Simulation summary

When Rb3CsO2 in R-3m is calculated with DFT-HSE06, the calculated smallest direct gap is 1.18 eV.

We ran DFT-HSE06 on AgAc2RbPo4 in Cmcm and found that its calculated smallest direct gap is 1.84 eV.

When tetragonal sodium thiophosphate is calculated with DFT-HSE06, the calculated smallest direct gap is 3.44 eV, the ρ_calc is 2.19 g/cm³ and the energy relative to the most stable decomposition products is -44 meV/atom. Experiment gives it a band gap of 4.05 eV (powder, UV-vis diffuse reflectance). Experiment gives Na3PS4 (cubic, I-43m) a density of 2.2 g/cm³ (approximate value).

When Li3PO2F4 in Ama2 is calculated with DFT-HSE06, the calculated smallest direct gap is 8.23 eV, the ρ_calc is 2.16 g/cm³ and the energy relative to the most stable decomposition products is 55 meV/atom.

When BeB2S4 in I-42m is calculated with HSEsol, the calculated smallest direct gap is 2.50 eV, the ρ_calc is 2.78 g/cm³ and the energy relative to the most stable decomposition products is 58 meV/atom.

When HgCuBiOSe2 in P21/m is calculated with DFT-HSE06, the calculated smallest direct gap is 0.48 eV.

When RhTe6Cl3 in R-3c is calculated with DFT-HSE06, the calculated smallest direct gap is 2.11 eV.

We ran DFT-HSE06 on LuKCs2Cl6 in Fm-3m and found that its calculated smallest direct gap is 6.67 eV.

We ran DFT-HSE06 on PtK2Te2 in Immm and found that its calculated smallest direct gap is 2.17 eV.

We ran DFT-HSE06 on LiGdW2O8 (lithium gadolinium tungstate) in P2/c and found that its calculated smallest direct gap is 5.31 eV and its ρ_calc is 7.30 g/cm³.

When rorisite (calcium chloride fluoride) is calculated with r²SCAN0, the calculated smallest direct gap is 8.43 eV and the ρ_calc is 3.08 g/cm³.

When Ga2MgTe2Br2 in P3m1 is calculated with DFT-HSE06, the calculated smallest direct gap is 2.71 eV.

When Fe4Ni3Li4O11 in P1 is calculated with r²SCAN+U, the calculated smallest direct gap is 2.44 eV.

We ran r²SCAN+U on RbVF3 in Pm-3m and found that its calculated smallest direct gap is 3.43 eV.

We ran DFT-r2SCAN on FeS (ferrous sulfide) in P321 and found that its calculated smallest direct gap is 0.93 eV. In experiments on FeS (P-62c), the band gap is 0.1 eV (p-type).

When Ca2TiF6 in P-3m1 is calculated with DFT-HSE06, the calculated smallest direct gap is 3.31 eV.

We ran HSEsol on K3P (potassium phosphide) in P63cm and found that its calculated smallest direct gap is 0.94 eV, its ρ_calc is 1.81 g/cm³ and its energy relative to the most stable decomposition products is -11 meV/atom.

When orthorhombic CDA is calculated with DFT-HSE06, the calculated smallest direct gap is 6.06 eV.

We ran DFT-HSE06 on HfNBr in Pmmn and found that its calculated smallest direct gap is 3.24 eV, its ρ_calc is 6.45 g/cm³ and its energy relative to the most stable decomposition products is -156 meV/atom.

We ran DFT-HSE06 on AgCsCl2 in P3121 and found that its calculated smallest direct gap is 3.88 eV.

We ran DFT-HSE06 on InLiI2 in I4/mcm and found that its calculated smallest direct gap is 1.30 eV, its ρ_calc is 4.66 g/cm³ and its energy relative to the most stable decomposition products is 34 meV/atom.

When YLuRb2O4 in P2/m is calculated with DFT-HSE06, the calculated smallest direct gap is 5.07 eV.

When α-sodium metaaluminate is calculated with PBE0, the calculated smallest direct gap is 7.58 eV, the ρ_calc is 3.62 g/cm³ and the energy relative to the most stable decomposition products is 45 meV/atom. Experimentally, it has a density of 3.61 g/cm³ (α-NaFeO2 type, high-pressure form, synthesised at 110 kbar and 900 C).

We ran DFT-HSE06 on CdTlICl2 in C2/c and found that its calculated smallest direct gap is 2.82 eV.